compound  space group  case  functional  remark  result  observed
Li2TiN2(11-20) slab  P-3m1, trigonal  slab thickness = 6.1 Å  DFT (PBEsol)  -  surface energy γ 1.53 J/m²  -
Li2FeBr4  Cmmm, orthorhombic  gallium at the iron position (GaFe), 1 out of 4  DFT (PBEsol)  doubtful: two programs disagree under PBEsol  energy of substitution -0.70 eV  -
Ti4VN4(001) slab  I4/m, tetragonal  slab thickness = 4.2 Å  DFT (PBEsol)  -  surface energy γ 1.78 J/m²  -
Ba3CaPd  R-3m, rhombohedral  -  DFT (r2SCAN)  -  electronic density of states near the Fermi level (within about 0.4 eV) 0.854 states/eV per atom  -
RhPd4Ni4  -  (100) film, approximately 8 Å thick, indexed in the ordered unit cell, with Au on the outermost Ni sites  DFT (r2SCAN)  -  net magnetization 0.46 μB per atom  -
Cu2SiS2Se  Imm2  (010) surface, 16.5 Å film  DFT (r2SCAN)  -  IP 4.65 eV  -
Ti3Nb2Ru5(110) slab  P2/m, monoclinic  slab thickness = 8.4 Å  hybrid DFT (HSE06)  -  electronic density of states near the Fermi level (within about 0.2 eV) 0.405 states/eV per atom  -
Cu2Sb-type MnAlGe(100) slab  -  slab thickness = 7.7 Å  DFT (PBEsol)  -  spin polarisation in the vicinity of the Fermi level -10.80 %; highest spin moment of any atom 2.592 μB  -
Ti3Rh2Pd(110) slab  P4/mmm, tetragonal  slab thickness = 8.2 Å  r²SCAN+rVV10  -  work function 4.30 eV  -
KNaMnH6  F-43m  -  DFT (r2SCAN)  -  net magnetization 0.33 μB per atom  -
Zr4WZn3  P4/mmm  (110) surface, 11.8 Å film  HSEsol  doubtful: it includes the strain energy of another functional's geometry  surface energy γ 2.11 J/m²  -
YbZnPb  -  (10-10) film, thickness ≈ 8 Å, Li substituted for the outermost Zn  DFT (PBEsol)  -  calculated energy gap 0.00 eV  -
double perovskite MgLa2GeO6  -  yttrium at the lanthanum position (YLa), 1 out of 8  r²SCAN+D3(BJ)-ATM  -  calculated maximum gap around the Fermi energy 4.996 eV; calculated HOMO-LUMO gap 4.996 eV  -
In3AlAs2Sb2  Amm2, orthorhombic  neutral antimony on the aluminum site (SbAl), 32-atom cell, chemical potentials of the pure elements  PBEsol+D3(BJ)  doubtful: it includes the strain energy of another functional's geometry  E_f 1.26 eV  -
TiS3  P21/m, monoclinic  -  hybrid DFT (HSE06)  -  calculated maximum gap around the Fermi energy 1.084 eV; calculated HOMO-LUMO gap 1.084 eV  optical gap 1.07 eV (at an unstated temperature, from the photocurrent's spectrum, on interconnected ribbons)
HfRhAs(10-10) slab  P-62m, hexagonal  slab thickness = 11.4 Å  hybrid DFT (HSE06)  -  work function 3.70 eV  -
NaLiBe2As2  P-3m1, trigonal  -  hybrid DFT (HSE06)  -  V/N 17.0 Å3/atom  -
Cu4Hg2SnGeS8  Amm2, orthorhombic  -  DFT (r2SCAN)  -  mixing enthalpy with respect to I-42m Cu2HgSnS4 and I-42m Cu2HgGeS4 4.675 meV per atom  -
CmCl3(0001) slab  P63/m, hexagonal  slab thickness = 4.1 Å  hybrid DFT (HSE06)  doubtful: it includes the strain energy of another functional's geometry  surface energy γ 0.02 J/m²  -
Fe4Co5Ni7  P2/m, monoclinic  chromium at the iron position (CrFe) (site 4 of 4), 1 out of 8  DFT (r2SCAN)  -  energy of substitution 0.90 eV  -
Y5SiSe5  C2/m  -  DFT-LDA  -  electronic density of states near the Fermi level (within about 0.4 eV) 0.213 states/eV per atom  -
CaMgS2  Cmcm, orthorhombic  -  DFT (r2SCAN)  -  V/N 22.3 Å3/atom  -
Cr3NbTi2N6  P3m1, trigonal  neutral native nitrogen interstitial (N_i), supercell of 48 atoms  DFT (r2SCAN)  -  electronic density of states near the Fermi level (within about 0.4 eV) 0.235 states/eV per atom; spin polarisation in the vicinity of the Fermi level -38.79 %; net spin magnetisation per cell 29.52 μB; highest spin moment of any atom 2.488 μB  -
Al3P2As  P-4m2, tetragonal  neutral aluminum on the arsenic site (AlAs), supercell of 48 atoms  DFT (r2SCAN)  doubtful: the moment doesn't fit the electron count, so bands are partly filled on this k-mesh  net spin magnetisation per cell 0.667 μB; highest spin moment of any atom 0.127 μB  -